Simulation summary

crystal & space group & method & result & experimental value \\
\hline
chalcopyrite AlGaN$_{2}$ & - & r²SCAN+rVV10 & net moment 0.00 μB per atom & - \\
BaVO3 & P-3m1 & r2SCAN meta-GGA & energy of formation -2.97 eV per atom & - \\
Lu$_{2}$Ba$_{2}$O$_{5}$ & Pbam, #55 & r2SCAN meta-GGA & bulk modulus 95 GPa & - \\
Al$_{4}$MgGd$_{5}$ & P4/mmm, #123 & r2SCAN meta-GGA & largest atomic moment 7.34 μB; magnetisation 0.00 T; size of the spin polarisation at Fermi level 0.00 %; lead of parallel spins over the best other order -54 meV per magnetic atom & - \\
SrGeTeO$_{6}$ & P312, #149 & r2SCAN meta-GGA & volume 13.5 Å³ per atom & volume = 13.34 Å³/atom (diffraction) \\
Zr2Al3 & Fdd2 & r2SCAN meta-GGA & shear modulus 76 GPa; Young's modulus 187 GPa & - \\
SrO2 & I4/mmm & r2SCAN meta-GGA & volume 13.9 Å³ per atom & volume = 13.76 Å³/atom (diffraction) \\
CuTi$_{8}$O$_{40}$S$_{7}$ & P1, #1 & HSE06 hybrid DFT & theoretical least direct gap 1.84 eV & - \\